Calculated properties

When orthorhombic Cr2Mo3O12 (space group Pbcn, No. 60) is calculated with r2SCAN+U, the elastic constant (C44) is 48.0 GPa, the elastic constant (C55) is 27.3 GPa and the elastic constant (C66) is 21.5 GPa.
When MgBeSe2 (space group Cm) is calculated with r2SCAN, the elastic constant (C11) is 113 GPa, the elastic constant (C12) is 27.6 GPa, the elastic constant (C13) is 45.9 GPa, the elastic constant (C22) is 106 GPa, the elastic constant (C23) is 42.3 GPa and the elastic constant (C33) is 109 GPa.
We ran r2SCAN shifted to the HSE06 gap on orthorhombic RuS2 (space group Pnnm, No. 58) and found that its calculated onset above band gap is 0.59 eV, its onset of direct absorption at 10 per μm is 2.62 eV, its direct absorption at 589 nm is 0.00 per μm and its efficiency of an ideal solar cell 0.5 μm thick by direct absorption is 11.1 %.
When tetragonal PtCu4Zn4 (space group I4/mmm, No. 139) is calculated with r2SCAN, the interband ε2 (3 eV) is 9.5 and the interband ε2 (5 eV) is 6.5.
When monoclinic NiPd6Pt2 (space group C2/m, No. 12) is calculated with r2SCAN, the site moments (Ni) is 1.26 μB and the site moments (Pt) is 0.35 μB.
When monoclinic GeVSe3 (space group P21/m, No. 11) is calculated with r2SCAN+rVV10, the volume is 22 Å³/atom.
We ran r2SCAN on orthorhombic CaSe2O5 (space group Pbca, No. 61) and found that its mean Bader charge (Ca) is 1.67 e, its mean Bader charge (Se) is 2.06 e and its mean Bader charge (O) is -1.16 e.
When orthorhombic Ba2Au3Zn (space group Fmmm, No. 69) is calculated with r2SCAN, the mean Bader basin volume (Ba) is 27.2 Å³, the mean Bader basin volume (Au) is 31.3 Å³ and the mean Bader basin volume (Zn) is 20.9 Å³.
When orthorhombic TiS3 (space group Cmcm, No. 63) is calculated with r2SCAN+rVV10, the mean Bader charge (Ti) is 1.79 e and the mean Bader charge (S) is -0.60 e.
When monoclinic RuSnSb6 (space group C2/m, No. 12) is calculated with r2SCAN+rVV10, the states at Fermi level with spin-orbit coupling is 0.30 per eV per atom.
When SrCuCoF6 (space group C2) is calculated with r2SCAN+U, the elastic constant (C44) is 36.9 GPa, the elastic constant (C55) is 37.0 GPa, the elastic constant (C66) is 13.6 GPa, the elastic constant (C15) is 11.4 GPa, the elastic constant (C25) is -14.6 GPa and the elastic constant (C35) is 3.7 GPa.
When orthorhombic Ce2NpN4 (space group Pbam, No. 55) is calculated with r2SCAN, the sizes of spin moments (with spin-orbit coupling, Ce) is 0.62 μB, the sizes of spin moments (with spin-orbit coupling, Np) is 1.40 μB and the net spin moment (with spin-orbit coupling) is 2.85 μB per formula unit.
We ran r2SCAN+U on rhombohedral Zn2V3O8 (space group R-3m, No. 166) and found that its magnetic moment is 0.0 μB/atom.
When tetragonal ZrTi2PdN (space group P4/mmm, No. 123) is calculated with r2SCAN, the unscreened plasma energy of free electrons is 3.42 eV, the least unscreened plasma energy over polarisations is 3.37 eV, the lowest plasmon is 13.51 eV, the sunlight absorbed by an opaque piece is 46 %, the daylight through a 10 nm film is 25 % and the width of hyperbolic range is 0.00 eV.
We ran r2SCAN + SOC on cubic CsRb2IrH6 (space group Fm-3m, No. 225) and found that its valence split off energy is 0.61 eV, its valence spin splitting is 0.00 meV, its valence spin splitting coefficient α is 0.00 eV Å, its conduction spin splitting is 0.00 meV and its conduction spin splitting coefficient α is 0.00 eV Å.
We ran r2SCAN+rVV10 on tetragonal Ba2CuAuN (space group P4/mmm, No. 123) and found that its nearest neighbours (Cu–N) is 1.85 Å, its nearest neighbours (Ba–N) is 2.84 Å and its nearest neighbours (Ba–Au) is 3.39 Å.
When tetragonal ZrNi2Si2 (space group P4/nmm, No. 129) is calculated with r2SCAN, the unscreened plasma energy of free electrons is 4.08 eV, the least unscreened plasma energy over polarisations is 3.13 eV, the lowest plasmon is 19.23 eV, the sunlight absorbed by an opaque piece is 47 %, the daylight through a 10 nm film is 24 % and the width of hyperbolic range is 0.00 eV.
When monoclinic CoIrS4 (space group P21/c, No. 14) is calculated with r2SCAN, the shear modulus is 97.3 GPa, the Young's modulus is 236 GPa, the Poisson ratio is 0.21, the density is 7.02 g/cm³, the hydrostatic bulk modulus is 137 GPa and the universal anisotropy index is 0.33.
We ran r2SCAN+rVV10 on C20H28Ag2N4O10S2 (space group P-1) and found that its electrons per atom (filled shells, N 2p) is 2.7, its band centre from the valence band top (filled shells, N 2p) is -6.46 eV, its electrons per atom (filled shells, H 1s) is 0.6, its band centre from the valence band top (filled shells, H 1s) is -6.55 eV, its electrons per atom (filled shells, S 3p) is 3.9 and its band centre from the valence band top (filled shells, S 3p) is -3.60 eV.
When hexagonal UMo13P9 (space group P-6m2, No. 187) is calculated with r2SCAN, the calculated band gap is 0.0 eV.
When cubic FeRuIrAl (space group F-43m, No. 216) is calculated with r2SCAN, the formation energy is -0.6 eV/atom.
When tetragonal Sc2Cu2Sn (space group P4/mbm, No. 127) is calculated with r2SCAN, the elastic constant (C11) is 173 GPa, the elastic constant (C12) is 60.7 GPa, the elastic constant (C13) is 71.6 GPa, the elastic constant (C33) is 126 GPa, the elastic constant (C44) is 68.1 GPa and the elastic constant (C66) is 56.9 GPa.
When triclinic ZnCrSiO5 (space group P-1, No. 2) is calculated with r2SCAN+U shifted to the HSE06 gap, the refractive index at long wavelengths is 2.22, the electronic permittivity is 4.93, the refractive index at 589 nm is 2.51, the birefringence at long wavelengths is 0.469, the birefringence at 589 nm is 0.903 and the onset of direct absorption at 1 per μm is 1.81 eV.
We ran r2SCAN+U on triclinic MnIn2CrO6 (space group P1, No. 1) and found that its elastic constant (C44) is 79.6 GPa, its elastic constant (C55) is 77.5 GPa, its elastic constant (C66) is 85.9 GPa, its elastic constant (C14) is 2.7 GPa, its elastic constant (C15) is 1.5 GPa and its elastic constant (C16) is 14.9 GPa.
We ran r2SCAN+rVV10 on monoclinic InBi2 (space group P21/m, No. 11) and found that its mean Bader charge (In) is 0.28 e and its mean Bader charge (Bi) is -0.14 e.
When monoclinic Li2Mn3AlO8 (space group C2/m, No. 12) is calculated with r2SCAN+U, the hole mass (at 21° from the normal to the ab plane) is 1.1 m_e and the hole mass (along b) is 3.6 m_e.
When monoclinic ReO2 (space group P21/c) is calculated with r2SCAN, the sizes of spin moments (with spin-orbit coupling, Re) is 0.65 μB.
We ran r2SCAN+rVV10 on cubic Ag3VSe4 (space group P-43m, No. 215) and found that its shear modulus is 7.6 GPa, its Young's modulus is 20.6 GPa, its Poisson ratio is 0.36, its density is 5.09 g/cm³, its hydrostatic bulk modulus is 24.0 GPa and its universal anisotropy index is 2.2.
When orthorhombic SbF3 (space group Imm2, No. 44) is calculated with HSE06, the calculated least direct gap is 6.74 eV, the calculated band gap with spin-orbit coupling is 6.53 eV and the calculated least direct gap with spin-orbit coupling is 6.69 eV. When SbF3 (Ama2) is measured, the optical gap is 4.3 eV (UV-vis-NIR absorption edge).
We ran r2SCAN+rVV10 on Nd3AgSiSe7 (space group P63) and found that its electron effective mass is 0.85 m_e.
We ran r2SCAN on Mg4Pt2AgAu (space group R-3m) and found that its colour CIELAB (L*) is 89, its colour CIELAB (a*) is -3, its colour CIELAB (b*) is 2 and its colour CIELAB (C*) is 3.
When C13H14Cl2N2Pb (space group P21/m) is calculated with r2SCAN+rVV10, the bulk over shear modulus is 3.87, the longitudinal sound speed is 3.00 km/s, the transverse sound speed is 1.31 km/s, the mean sound speed is 1.48 km/s, the Debye temperature is 200 K and the minimum lattice thermal conductivity is 0.64 W/(m K).